DFT results

MnFeNi4Ga2 (P4/mmm) by DFT-r2SCAN => volume per atom 11.8 Å³/atom
LaYTa2O8 (C2), +1% biaxial strain in the (001) plane by DFT-r2SCAN => volume per atom 13.2 Å³/atom
In4SeS (Amm2), +1.5% biaxial strain in the (001) plane, other dimensions held by MACE-MPA-0 (machine-learned potential) => strain-induced change in total energy 1.782 meV per atom, average in-plane stress (σxx + σyy)/2 (tensile > 0) 0.669 GPa
YZnGa (Imm2) by DFT-r2SCAN => volume per atom 20.0 Å³/atom
Fe4Co3Pt (I4/mmm) by DFT-r2SCAN => net magnetization 2.18 Bohr magnetons per atom
La2PdPtGa4Al8 (I4/mmm) by PET-OMat-S (machine-learned potential) => G_VRH 42.16 GPa, isotropic Young's modulus in the Voigt–Reuss–Hill (VRH) scheme 108.5 GPa, C11 135.6 GPa, C12 52.53 GPa, C13 66.41 GPa, C33 120.2 GPa
TiZnIn2 (P4/mmm) by HSE03 => theoretical band gap Eg 0.00 eV
Ru2SiGe (P21) by DFT-HSE06 => theoretical band gap Eg 0.63 eV; vs experimental value: RuSi0.5Ge0.5 (alloy, P213): band gap = 0.2 eV (electrical transport)
VSi4 (Im-3m) by MACE-MPA-0 (machine-learned potential) => longitudinal acoustic velocity (polycrystalline average) 7.289 km/s, polycrystalline transverse sound velocity 3.890 km/s, Debye temperature from elastic wave velocities 515.4 K
Co4PtNiAl2 (Cmmm) by MACE-MPA-0 (machine-learned potential) => bulk elastic modulus 173 GPa
Sn2Cd2SeTe3 (Cmmm), at the lattice parameters of Sn2Ge2SeTe3 by DFT-r2SCAN => ⟨dNN⟩ 3.016 Å, average distance from the Cd site to its 6 nearest neighbors 3.046 Å
LuPt2Al2 (P4/nmm), +2% uniaxial strain along [110] by DFT-PBEsol => electronic DOS in a window of about ±0.2 eV centered on the Fermi energy 0.480 states/eV per atom, strain-induced change in total energy 3.147 meV per atom, applied uniaxial stress (σ > 0 for tension) 2.484 GPa
LaIr2Sn2 (I4/mmm), at the lattice parameters of LaIr2Ga2 by DFT-PBEsol => electronic DOS in a window of about ±0.2 eV centered on the Fermi energy 0.527 states/eV per atom, G_VRH 64.63 GPa, isotropic Young's modulus in the Voigt–Reuss–Hill (VRH) scheme 179.2 GPa, C11 304.4 GPa, C12 203.2 GPa, C13 256.3 GPa
O3-sodium cobalt oxide (R-3m) by DFT-PBEsol => volume per atom 9.3 Å³/atom
Ca2AuCu4As3 (P-4m2), +2.4% biaxial strain in the (001) plane by DFT-PBEsol => theoretical band gap Eg 0.00 eV
SrLiP (P63/mmc) by WC => G_VRH 40.17 GPa, isotropic Young's modulus in the Voigt–Reuss–Hill (VRH) scheme 94.36 GPa, C11 110.6 GPa, C12 21.19 GPa, C13 25.55 GPa